First-principles data

Compound; Space group; System; Functional; Result; experiment
cristobalite-type BPO4; I-4; -; r²SCAN; K0 64 GPa; bulk modulus = 56 GPa (powder, high-pressure X-ray diffraction)
rocksalt vanadium carbide; Fm-3m, no. 225; -; PBEsol; "elastic stiffness coefficient c44 199.9 GPa; Hill-averaged Poisson ratio 0.217; polycrystalline longitudinal elastic wave velocity vl 10.31 km/s; transverse elastic wave velocity in the polycrystal 6.200 km/s; Debye temperature (elastic) 991.2 K"; Poisson's ratio = 0.22 (cubic)
layered perovskite Sr2MoO4; -; (001) in-plane biaxial strain of +1.5%; PBEsol; "density of states within about 0.2 eV of the Fermi energy 0.440 states/eV per atom; energy relative to the unstrained structure 5.979 meV atom⁻¹; average in-plane stress (tensile positive) 4.310 GPa"; -
SiSn; Pmma; -3% uniaxial strain along [010]; r²SCAN; volume per atom 26.6 Å³ per atom; -